When a neutral Sn vacancy in ScZrSnC [P-3m1] (32-atom cell, from the pure elements) is calculated with HSE06 (remark: doubtful: it includes the strain energy of another functional's geometry), the defect formation energy is 2.2 eV.
We ran PBEsol on a film with its surfaces parallel to the (11-20) planes of PdPtLa2 (t_film ≈ 8 Å, surface ∥ parent {110}_cubic, outermost La → Y) and found that its work function is 3.7 eV.
We ran PBEsol on AlCo3Sc2 [P6_3/mmc, No. 194] and found that its energy of formation is -0.5 eV per atom.
When a sheet of NiSe [P-3m1] (2 layers) is calculated with BEEF-vdW, the work function is 5.0 eV.
We ran rVV10 on an isolated sheet of SnS (tin(II) sulfide) [Cmc2_1, No. 36] (N = 5 layers) and found that its computed band gap is 1.0 eV. In the lab, SnS (Pnma) shows an optical gap of 1.41 eV (film, 4 layers, 1.8 nm, optical absorbance).
When the SnNiCuAg(010) surface [Ama2, No. 40] (4.5 Å thick film) is calculated with PBEsol, the work function is 4.5 eV.
We ran PET-OMat-S (machine-learned potential) on Zr2CoNi [P21/m] and found that its energy of formation is -0.4 eV per atom.
We ran PET-OMat-S (machine-learned potential) on Al5CoTaTi3 [P4mm, No. 99] and found that its bulk modulus is 125 GPa.
When Ga on the Sb site (GaSb) in Sc4Ge2Sb [I-42d, No. 122] (1 in every 4 substituted) is calculated with HSE06, the substitution energy is 0.7 eV.
When Hf on the vanadium site (Hf_V) in AlVNb6 [Pm-3, No. 200] (1 in every 4 substituted) is calculated with r²SCAN, the lattice constant a is 5.195 Å, the mean distance from the doped site to its 12 nearest neighbours is 2.966 Å and the change in volume per atom is 1.503 %.
When Cd on the Sb site (CdSb) (9-fold site) in Pd6BaSb4 [P-6m2, No. 187] (1 in every 12 substituted) is calculated with HSE06, the density of states within about 0.4 eV of the Fermi level is 0.371 states/eV per atom.
When a neutral Ru-site vacancy (VRu) in Al4Rh3Ru [Pmmm, No. 47] (32-atom simulation cell) is calculated with rev-vdW-DF2, the density of states within about 0.4 eV of the Fermi level is 0.257 states/eV per atom.
When the (001) surface of K2SbBr5 [C2] (15.7 Å film) is calculated with HISS, the electron affinity is 3.9 eV.
When a neutral F vacancy in NaHF2 [Pnnm] (32-atom cell, from the pure elements) is calculated with PBEsol, the defect formation energy is 6.4 eV.
When Ti on the Fe site (TiFe) in epsilon-iron monosilicide (6.25% Ti doping) is calculated with r2SCAN+rVV10, the net spin moment of the cell is 10.04 μB and the largest spin moment on one atom is 1.637 μB.
When a neutral Ga-on-Sb antisite (GaSb) (site 4 of 4) in AlGa5As2Sb4 [Pmm2, No. 25] (24-atom simulation cell) is calculated with r2SCAN+D4, the computed widest gap near the Fermi level is 0.241 eV and the computed gap between filled and empty levels is 0.000 eV.
When V3Al2C [P4132] is calculated with vdW-DF, the density of states within about 0.4 eV of the Fermi level is 0.538 states/eV per atom.
We ran r²SCAN on ordered FeSi0.75Ge0.25 [Im-3m, No. 229] and found that its energy of formation is -0.1 eV per atom.
When a neutral Co-on-Si antisite (CoSi) in ThCr2Si2-type Co2LaSi2 (25-site supercell, all Δμ = 0 relative to the elemental phases) is calculated with MACE-MPA-0 (machine-learned potential), the defect formation energy is 2.3 eV.
When Zr2TaS6 [C2/m] is calculated with rVV10, the volume is 22 Å³ per atom.
We ran PBEsol on Zn3Y3InMg2 [Amm2, No. 38] and found that its computed band gap is 0.0 eV.
When SnSc2S4 [P4/mmm, No. 123] is calculated with r²SCAN, the lattice constant a is 5.303 Å and the lattice constant c is 5.316 Å.
We ran LDA on AlCoRu [Cmcm, No. 63] and found that its net moment is 0.6 μB per atom.
When the (11-20) surface of HgSbAs [P3m1] (4.0 Å film) is calculated with r²SCAN, the computed smallest direct gap is 0.293 eV.
When the RuTaTi4(010) surface [C2/m, No. 12] (6.7 Å thick film) is calculated with r²SCAN, the density of states within about 0.2 eV of the Fermi level is 1.315 states/eV per atom.
We ran HSE06 on the SnGe2SeTe2(010) surface [Cm, No. 8] (4.2 Å thick film) and found that its computed band gap is 1.1 eV.
We ran HSE06 on Ni2Pt4TiZr5 [Pm, No. 6] and found that its density of states within about 0.4 eV of the Fermi level is 0.558 states/eV per atom.
We ran r²SCAN on the Ir5MoTi4(110) surface [P4/mmm, No. 123] (8.1 Å thick film) and found that its density of states within about 0.2 eV of the Fermi level is 0.765 states/eV per atom.
We ran PBEsol on a neutral In-on-Au antisite (InAu) (next to 5 In and 3 Sb) in Bi3In4Au4Sb [Cm, No. 8] (36-atom simulation cell) and found that its mean outward shift of the defect site's first shell of neighbours is 0.119 Å and its largest shift of a host atom is 0.137 Å.
We ran PBEsol on a neutral Si-site vacancy (VSi) (5-fold site) in Pt4ScCa2Si3 [C222, No. 21] (30-atom simulation cell) and found that its density of states within about 0.4 eV of the Fermi level is 0.536 states/eV per atom.
We ran PBEsol on the ilmenite-type nickel titanium oxide(11-20) surface (7.5 Å thick film) (remark: not the ground state) and found that its electron affinity is 5.7 eV.
We ran PBEsol on a neutral O vacancy (1-fold site) in a sheet of CoTeMoO6 (36-atom cell) (remark: not the ground state) and found that its computed gap between filled and empty levels is 0.142 eV.